Computed values

MgO (Fm-3m) was studied in r²SCAN, where its average volume per atom equals 9.2 Å³/atom. As measured, it has a volume of 9.28 Å³/atom (77 K, diffraction).
Within PBE+U, Sr2NiSn3O9 (Fmm2, no. 42) is found to have an a-axis lattice constant of 8.094 Å, a b lattice parameter of 24.45 Å and a c-axis length of 8.112 Å.
Sn2GeSeTe2 (P-3m1, no. 164) was studied in optB88-vdW, where its C33 equals 68.45 GPa, its C44 equals 43.36 GPa, its Poisson's ratio from the Hill-averaged bulk and shear moduli equals 0.219, its longitudinal wave speed cL in a polycrystal equals 3.762 km/s, its transverse sound velocity vt of the polycrystalline aggregate equals 2.257 km/s and its elastic Debye temperature θD equals 237.8 K.
Within PBE, Ni3AgCu2Sn2 (Pmm2, no. 25) (+2.4% biaxial strain in the (001) plane) is found to have an a-axis lattice constant of 4.459 Å, a b lattice parameter of 5.858 Å, a c-axis length of 4.528 Å, a crystal density of 9.104 g/cc, a ⟨dNN⟩ of 2.635 Å and a minimum distance from Cu to its nearest neighbors of 2.641 Å.
Within LDA, chalcopyrite ZnGeAs2 (I-42d, no. 122) (+1.5% uniaxial strain along [001], other dimensions held) is found to have a ΔE vs. the undeformed cell of 1.742 meV per atom and a uniaxial stress σ (positive in tension) of 1.649 GPa.
Within PBE+D3(BJ), Hg2SeTe (R3m, no. 160) is found to have an average volume per atom of 32.3 Å³/atom.
MgCdZn2Se4 (Pm, no. 6) was studied in HSE06@PBE, where its computed lowest direct band-gap energy E_dir equals 1.974 eV.
Within PBE, ZnMnSeS (P3m1) (+0.8% biaxial strain in the (0001) plane) is found to have a maximum atom-resolved spin moment of 4.262 μB, a ΔE vs. the undeformed cell of 0.716 meV per atom and an avg. in-plane stress (+ = tension) of 0.773 GPa.
GaAl2PAs2 (I-4m2) (+3% biaxial strain in the (001) plane, other dimensions held) was studied in GFN1-xTB (tight binding), where its lowest zone-center optical phonon frequency (negative if imaginary) equals 69.99 cm⁻¹.
VWN2 (Pmm2, no. 25) was studied in PBEsol, where its distance from V to its farthest first-shell neighbor equals 2.102 Å.
NaAgClBr (R3m, no. 160) was studied in HSE06@PBE, where its computed band gap equals 3.62 eV.
Within GLLB-SC, K2Li2TeSe3 (P3m1) (at 0.5 GPa) is found to have a me* of 0.47 m₀.
ScB2Sb3 (P-6m2, no. 187) (on the lattice of AlB2Sb3) was studied in LAK, where its DOS within ~0.4 eV of EF equals 0.406 states/eV per atom.
Sn3GeSe8 (P-3m1) was studied in LDA, where its average volume per atom equals 23.9 Å³/atom.
Within PBE, RuCoNiSi6 (P3m1, no. 156) is found to have an average volume per atom of 13.8 Å³/atom.
Sr2TiSnO6 (Pmm2, no. 25) was studied in GW (G0W0@PBE), where its computed lowest direct band-gap energy E_dir equals 4.435 eV.
Within PBE+D3(BJ), AlPS4 (P-42c, no. 112) (+3% biaxial strain in the (001) plane) is found to have a ΔE vs. the undeformed cell of 7.360 meV per atom and an avg. in-plane stress (+ = tension) of 1.692 GPa.
TaN (P63/mmc, no. 194) was studied in LDA (remark: without LO-TO splitting), where its ω_max(Γ) equals 694 cm⁻¹.
Rb4PdPtC4 (C2/m, no. 12) (+1.5% shear strain between [010] and [100]) was studied in HSE06@PBE, where its computed lowest direct band-gap energy E_dir equals 2.207 eV.
Within PBEsol, Cd4HgTe5 (Imm2, no. 44) (+1.5% uniaxial strain along [100]) is found to have an average volume per atom of 34.4 Å³/atom.
A sheet of TiSeTe (on the lattice of HfSeTe) was studied in LDA (remark: doubtful), where its electron work function equals 5.14 eV.
cubic PbTiO3 (Pm-3m) (started as Pm-3m) was studied in r²SCAN, where its average volume per atom equals 12.2 Å³/atom. Experiment gives PbTiO3 (P4mm) a volume of 12.63 Å³/atom (diffraction).
Within PET-OMat-S (machine-learned potential), W2TeS6O3 (Cmmm, no. 65) is found to have a VRH shear modulus G of 43.91 GPa, a Hill-averaged Young's modulus of 109.5 GPa, a Poisson's ratio from the Hill-averaged bulk and shear moduli of 0.247, a longitudinal wave speed cL in a polycrystal of 5.477 km/s, a transverse sound velocity vt of the polycrystalline aggregate of 3.177 km/s and an elastic Debye temperature θD of 367.0 K.
Al4SbAs3 (P-43m, no. 215) was studied in PBEsol+D3(BJ), where its orientationally averaged effective hole mass (harmonic average) equals 0.208 m₀, its VRH shear modulus G equals 36.22 GPa, its Hill-averaged Young's modulus equals 92.87 GPa, its C11 equals 103.3 GPa and its C12 equals 54.76 GPa.
Within PBE, hexagonal InGaO3 is found to have an average volume per atom of 12.1 Å³/atom. Measurements on it find a volume of 11.42 Å³/atom (diffraction).
TaWMo4P6 (Pmm2, no. 25) (-1.6% biaxial strain in the (010) plane) was studied in PBEsol, where its a-axis lattice constant equals 3.165 Å, its b lattice parameter equals 9.716 Å, its c-axis length equals 5.491 Å, its crystal density equals 9.190 g/cc, its ⟨dNN⟩ equals 2.432 Å and its minimum distance from P to its nearest neighbors equals 2.424 Å.
Ti6GaAs (P-6m2, no. 187) was studied in SevenNet-l3i5 (machine-learned potential), where its formation enthalpy equals -0.47 eV per atom.
Within PBE+D3(BJ), 1T-SnSe2 is found to have a computed band gap of 0.32 eV. As measured, it has a band gap of 1.03 eV (CdI2 type, single crystal, 77 K, indirect, forbidden transitions, phonon energy ignored, optical absorption edge).
Within PBE, Ga2SeS (Pmn21, no. 31) is found to have a formation enthalpy of -0.55 eV per atom.
Within GW (G0W0@PBEsol), rutile TiO2 (P42/mnm, no. 136) (+0.5% biaxial strain in the (001) plane) is found to have a computed band gap of 3.27 eV. As measured, unstrained TiO2 (rutile, P42/mnm) has a band gap of 3.02 eV.
Within PBEsol, WC-type NbN (P-6m2, no. 187) (+1.5% biaxial strain in the (0001) plane) is found to have a lowest zone-center optical phonon frequency (negative if imaginary) of 505.3 cm⁻¹.
HfZrO4 (P4/mmm, no. 123) was studied in PBE (remark: doubtful), where its me* equals 0.88 m₀.